At the vdW-DF2 level, MoWC (Pca2₁) (-0.8% uniaxial strain along [001]) shows a density of states N(E) averaged over approximately EF ± 0.4 eV of 0.548 states/eV per atom.

At the DFT-r2SCAN level, LaY2Co4Ga2 (C2/m) (+2.25% uniaxial strain along [001], other dimensions held) shows a total magnetic moment per atom of 0.6 μ_B/atom.

At the MS1 level, MoNb₂Ta₂P₅ (P-6m2) (P-6m2 order with 0% unlike pairs) (remark: doubtful: it includes the strain energy of another functional's geometry) shows an E_rel (reference: P-6m2 ordering, 13% unlike pairs) of -2.485 meV per atom.

At the PET-MAD-S 1.6 (machine-learned potential) level, ZrS (P4/nmm) (-1.5% biaxial strain in the (110) plane) (remark: doubtful: it relaxed to a cell whose proportions differ from the given one's by over 8%) shows an atomic volume of 18 Å³/atom. As measured, unstrained ZrS (P4/nmm) has a volume of 19.88 Å³/atom (diffraction).

At the DFT (LDA) level, ordered Sn₀.₅Ge₀.₅Se (P4/mmm) shows an atomic volume of 23 Å³/atom.

At the DFT-r2SCAN level, PbTiScN (P-3m1) shows an elastic stiffness c33 of 221.2 GPa, an elastic stiffness c44 of 61.04 GPa, a Poisson's ratio from the Hill-averaged bulk and shear moduli of 0.248, a polycrystalline longitudinal sound velocity of 5.194 km/s, an aggregate shear-wave velocity VS of 3.006 km/s and an elastic Debye temperature θD of 391.7 K.

According to DFT-PBEsol, Ag₃FeF₇ (Cmmm) has a spectral reflectance at 589 nm of 1.654 %, a n(589 nm) of 1.196, an extinction coefficient at 589 nm of 0.205, a n(193 nm) of 1.614 and an extinction coefficient at 193 nm of 0.475.

According to M06-SX, Nb₂SrO₆ (Pmma) has a strong optical absorption onset E_onset at 10 μm⁻¹ of 5.053 eV, a spectral reflectance at 589 nm of 13.56 %, a n(589 nm) of 2.166, an extinction coefficient at 589 nm of 0.000, a n(193 nm) of 2.620 and an extinction coefficient at 193 nm of 1.193.

According to PET-OMat-S (machine-learned potential), Zn₂Ni₄IrCoC₂ (I4/mmm) has an elastic stiffness c44 of 59.23 GPa, a Poisson's ratio from the Hill-averaged bulk and shear moduli of 0.334, a polycrystalline longitudinal sound velocity of 5.692 km/s, an aggregate shear-wave velocity VS of 2.840 km/s and an elastic Debye temperature θD of 424.9 K.

At the RPA@r²SCAN level, ScAs (P63/mmc) shows a ΔEf of -1.4 eV/atom. In the lab, ScAs (NaCl structure, Fm-3m) shows a formation enthalpy of -65.2 kcal/mol.

At the DFT (LDA) level, C₂Br₃N (P2₁/c) (at 1.5 GPa) shows an average electron effective mass of 2.69 mₑ.

According to DFT-PBEsol, Pt₂YGe₂ (P4/nmm) (at 6 GPa) has a density of states N(E) averaged over approximately EF ± 0.2 eV of 0.485 states/eV per atom.

At the DFT-HSE06 level, Al₃Ni₂CoRu₂ (R3m) (+1% uniaxial strain along [1-100]) (remark: doubtful: the cells may be in different spin or electronic states, so their differences needn't come from the stated change) shows a density of states N(E) averaged over approximately EF ± 0.2 eV of 0.242 states/eV per atom, a spin polarization around the Fermi energy of -6.87 % and a largest local magnetic moment (spin contribution) of 2.353 Bohr magnetons.

At the DFT-r2SCAN level, Sn₃Co₂Y₃ (C2/m) (-0.75% biaxial strain in the (001) plane) shows a unit-cell parameter a of 16.35 Å, a cell parameter along the b axis of 4.322 Å, a c-axis length of 5.068 Å, a calculated density of 6.972 g/cm3, an average nearest-neighbor distance of 2.719 Å and a shortest bond length from Sn to its first coordination sphere of 2.495 Å.

At the PET-MAD-S 1.6 (machine-learned potential) level, PbGe3Si14C2 (Pm) (-1% biaxial strain in the (100) plane) shows an atomic volume of 19 Å³/atom.

According to DFT-HSE06, ZnIrCa₂O₆ (C2/m) has a total magnetic moment per atom of 0.3 μ_B/atom.

According to rVV10, C₆H₁₆Al₂Cl₄N₂ (P-1) (-1% uniaxial strain along [010]) has an atomic volume of 11 Å³/atom.

According to DFT-r2SCAN, Bi₂Zn₃ (P-3m1) has an atomic volume of 24 Å³/atom.

At the PET-OMAD-S+D3(BJ) (machine-learned potential) level, Bi₂Ge₃O₉ (P6₃/m) (-3.6% biaxial strain in the (11-20) plane, other dimensions held) shows an energy difference ΔE with respect to the unstrained lattice of 18.69 meV per atom and a direction-averaged in-plane stress σip (positive for tension) of -6.546 GPa.

At the DFT-PBEsol level, V₆CSb (R-3) shows a ΔEf of -0.2 eV/atom.

At the DFT-r2SCAN level, SnCaRb₂Te₄ (I-42m) shows an atomic volume of 39 Å³/atom.

According to PET-OMat-S (machine-learned potential), Tl₂PtF₆ (P-3m1) has an atomic volume of 18 Å³/atom.

At the r²SCAN+D4 level, C₄F₆ (R-3m) (at 4.5 GPa) shows a calculated lowest direct bandgap of 6.331 eV.

According to r²SCANh, ordered Mg₀.₂₅Zn₀.₇₅Te (P-4m2) has a calculated lowest direct bandgap of 2.605 eV. When Mg0.25Zn0.75Te (alloy, F-43m) is measured, the band gap is 2.4 eV (UV-vis-NIR transmittance).

According to DFT-PBEsol, ReCrSr₂O₆ (Fm-3m) (remark: doubtful) has a density of states N(E) averaged over approximately EF ± 0.2 eV of 0.229 states/eV per atom, a spin polarization around the Fermi energy of -99.43 % and a largest local magnetic moment (spin contribution) of 2.125 Bohr magnetons.

According to LDA (VWN), Hf2TiWC4 (C2/m) has a density of states N(E) averaged over approximately EF ± 0.2 eV of 0.313 states/eV per atom.

At the DFT-HSE06 level, Ti₂BiNaO₆ (P4mm) shows a calculated electronic band gap of 3.9 eV. When Bi0.5Na0.5TiO3 (rhombohedral perovskite, R3c) is measured, the band gap is 3.07 eV (powder, UV-vis absorption).

At the r²SCAN+rVV10 level, C₄H₂₀B₄Cl₂N₂O₆ (P-1) (at 3 GPa) shows a calculated electronic band gap of 4.2 eV.

At the DFT-r2SCAN level, LaCu2Ga2 (P4/nmm) (on the lattice of LaRh2Ga2) shows an average nearest-neighbor distance of 2.653 Å and a mean distance between the Cu site and its first-shell neighbors of 2.506 Å.

According to r²SCAN+rVV10, FeBr₃ (R-3) (at 2 GPa) has a total magnetic moment per atom of 0.0 μ_B/atom.

According to DFT-r2SCAN, InPdZrMg (F-43m) has a ΔEf of -0.5 eV/atom.

At the PET-MAD-S 1.6 (machine-learned potential) level, hcp Cu (P63/mmc) shows a G_VRH of 48.73 GPa, an isotropic Young's modulus in the Voigt–Reuss–Hill (VRH) scheme of 130.8 GPa, an energy relative to fcc of 10.66 meV per atom, a Poisson's ratio from the Hill-averaged bulk and shear moduli of 0.342, a polycrystalline longitudinal sound velocity of 4.692 km/s and an aggregate shear-wave velocity VS of 2.300 km/s. Experimentally, Cu (Fm-3m) has a shear modulus of 48 GPa (polycrystal, 293 K), a Poisson's ratio of 0.35 (annealed), a longitudinal speed of sound of 4560 m/s, or 4.56 km/s and a transverse speed of sound of 2.33 km/s (annealed). Experimentally, Cu (fcc, Fm-3m) has a Young's modulus of 130 GPa (298 K).